Computed values

Within DFT-r2SCAN, Rb2Si3B2O10 (Cc, No. 9) is found to have a volume per atom of 13.1 Å3/atom.
CoThSb (Pnma, No. 62) (without spin polarization) was studied in DFT-r2SCAN, where its volume per atom equals 22.8 Å3/atom.
Within r2SCAN+rVV10, Sr2SiSe4 (P21/m, No. 11) is found to have a volume per atom of 27.5 Å3/atom.
the Ba–P complex in 10-nm-thick Ga25In11N36 was studied in VASP (PBE), where its energy level above the valence-band maximum (VBM) equals 0.9598 eV.
Within r2SCAN+rVV10, TlZnGaS4 (I-4) is found to have a volume per atom of 22.8 Å3/atom.
TbNa3Cl6 (P-31c, No. 163) was studied in DFT-r2SCAN, where its calculated density equals 2.87 g/cm³ and its energy above the convex hull of competing phases equals 9 meV atom⁻¹.
When Pd3SrO4 (Pm-3n) is measured, the volume is 12.36 Å³/atom (diffraction). Pd3SrO4 (Pm-3n, No. 223) was studied in r2SCAN+rVV10, where its volume per atom equals 12.3 Å3/atom.
Within r2SCAN+rVV10, BaPdAu (P63/mmc) is found to have an E_f of -0.65 eV atom⁻¹.
Co2NbB (Cmcm, No. 63) was studied in DFT-r2SCAN, where its modulus of elasticity in shear equals 143 GPa and its E equals 357 GPa.
In the lab, Ni2ZrSi2 (I4/mmm) shows a volume of 13.61 Å³/atom (diffraction). Ni2ZrSi2 (I4/mmm, No. 139) was studied in DFT-r2SCAN, where its volume per atom equals 13.6 Å3/atom.
In the lab, CuKTe (P63/mmc) shows a volume of 28.57 Å³/atom (diffraction). Within r2SCAN+rVV10, CuKTe (P63/mmc, No. 194) is found to have a volume per atom of 27.9 Å3/atom.
AlAs:Cd (N_Cd = 10^19 cm⁻³, T_growth = 400 °C, anion share = 1) was studied in our DFT code (r2SCAN), where its log10 of the hole concentration in cm⁻³ equals 18.33, its log₁₀ of the solute saturation concentration in cm⁻³ equals 17.02 and its supersaturation (μ − μ_sat) equals 0.475 eV.